Calculated properties

We ran PBEsol+D3 on As4Se5 in P2_1/m, monoclinic (lattice parameters set to As4S5 values) and found that its theoretical minimum vertical band gap is 1.335 eV.
We ran PBEsol on Cd2Mg3S3Se2 in Imm2, orthorhombic (+1.6% biaxial strain in (010), no Poisson relaxation) and found that its theoretical minimum vertical band gap is 1.713 eV.
We ran CAM-B3LYP on SrRhO6Br in P312 and found that its theoretical minimum vertical band gap is 6.088 eV.
We ran HSEsol on Sr2CdZnO2S2 in P3m1, trigonal (lattice parameters set to Ba2CdZnO2S2 values) and found that its theoretical minimum vertical band gap is 2.756 eV.
When Mn6Te5S in R3 (+1.6% uniaxial strain along [11-20]) is calculated with HSE06, the theoretical minimum vertical band gap is 1.671 eV, the largest atomic spin magnetic moment is 4.557 μB, the elastic strain energy is 1.263 meV atom⁻¹ and the uniaxial stress (tension positive) is 1.050 GPa.
We ran LDA on GeS2 in P2_1/c, monoclinic (lattice parameters set to SiS2 values) and found that its theoretical minimum vertical band gap is 2.106 eV.
We ran r2SCANh on PtTl2F6 in P-3m1, trigonal (uniaxial [1-100] strain of -1.5%) and found that its theoretical minimum vertical band gap is 3.584 eV and its median energy of optical transitions is 8.195 eV.
When cubic BaZrO3 is calculated with PBEsol+U, the theoretical minimum vertical band gap is 3.357 eV. Experiment gives it a smallest direct gap of 4.86 eV (cubic perovskite, UV-visible transmittance).
We ran LDA on Ga4BP5 in R3m, rhombohedral (P = 9 GPa) and found that its theoretical minimum vertical band gap is 0.809 eV.
When SrPb5Te6 in C2/m, monoclinic (+3% biaxial strain in (001), no Poisson relaxation) is calculated with HSE06, the theoretical minimum vertical band gap is 1.638 eV, the hole effective mass mh* harmonically averaged over directions is 0.210 m_e, the elastic strain energy is 16.42 meV atom⁻¹ and the average in-plane stress (tensile positive) is 2.357 GPa.
When Al6P2AsSb3 in P3m1 is calculated with PBEsol, the theoretical minimum vertical band gap is 0.165 eV.
When C4H6N2O4 in P-1, triclinic (P = 1 GPa) is calculated with r2SCAN+D3(BJ), the theoretical minimum vertical band gap is 3.440 eV.
We ran HSE06 on SnHg3Se4 in I-42m, tetragonal (uniaxial [100] strain of +1%) and found that its theoretical minimum vertical band gap is 1.620 eV, its elastic strain energy is 0.173 meV atom⁻¹ and its uniaxial stress (tension positive) is 0.175 GPa.
We ran DD-r2SCANH on C4H12Si in Pnma, orthorhombic (P = 4 GPa) and found that its theoretical minimum vertical band gap is 9.855 eV.
We ran LAK on Ga2Al3BAs6 in Cm, monoclinic (+2.4% biaxial strain in (010), no Poisson relaxation) and found that its theoretical minimum vertical band gap is 0.971 eV.
When Ag4Hg2Sn2SeS3Te4 in Cm, monoclinic (P = 2 GPa) is calculated with HSE06, the theoretical minimum vertical band gap is 0.797 eV.
We ran sX-LDA on C10HgMn2O10 in P-1, triclinic and found that its theoretical minimum vertical band gap is 3.370 eV.
When Pb2Zn3Se5 in R3m, rhombohedral (P = 3 GPa) is calculated with HSE06, the theoretical minimum vertical band gap is 1.541 eV.
We ran mBJ on Y2SnGeO7 in Cm, monoclinic and found that its theoretical minimum vertical band gap is 5.632 eV.
When C23H12F3NO6Te4 in P-1 is calculated with rVV10, the theoretical minimum vertical band gap is 0.819 eV.
We ran CAM-B3LYP on P2S3 in Pnma, orthorhombic and found that its theoretical minimum vertical band gap is 3.931 eV and its median energy of optical transitions is 6.623 eV.
We ran HSE06 on ZnAl3AsTe4 in P1, triclinic and found that its theoretical minimum vertical band gap is 2.490 eV.
We ran HSE06 on MgCdS2 in P3m1, trigonal ((10-10)-plane biaxial strain: -1%) and found that its theoretical minimum vertical band gap is 3.020 eV, its hole effective mass mh* harmonically averaged over directions is 0.612 m_e, its elastic strain energy is 1.264 meV atom⁻¹ and its average in-plane stress (tensile positive) is -0.838 GPa.
When Ga4Se3S in Cm, monoclinic is calculated with rev-vdW-DF2, the theoretical minimum vertical band gap is 0.845 eV.
We ran PBEsol+D3(BJ) on CO2 in P42/mnm (at 2 GPa) and found that its theoretical minimum vertical band gap is 7.156 eV.
When CaTeO3 in P21/c is calculated with r2SCAN, the theoretical minimum vertical band gap is 3.948 eV.
When OF2 in Pnma, orthorhombic is calculated with vdW-DF3-opt2, the theoretical minimum vertical band gap is 2.323 eV.
We ran WC on Ca2Lu2O5 in P4/mmm, tetragonal and found that its theoretical minimum vertical band gap is 1.748 eV.
We ran vdW-DF-C09 on ZrSe3 in P2_1/m, monoclinic ((001)-plane biaxial strain: +3%) and found that its theoretical minimum vertical band gap is 0.672 eV.
When Ac2SeTeH2 in P-3m1 (on the lattice of Ac2SeTeF2) is calculated with M06-SX, the theoretical minimum vertical band gap is 3.024 eV.
We ran evGW0@r2SCAN on a sheet of Ge2SeTe (+3% uniaxial strain along a shortest lattice vector, other dimensions held) and found that its theoretical minimum vertical band gap is 1.370 eV.
When Pb3Zn4Se7 in Cm, monoclinic is calculated with HSE06, the theoretical minimum vertical band gap is 1.806 eV.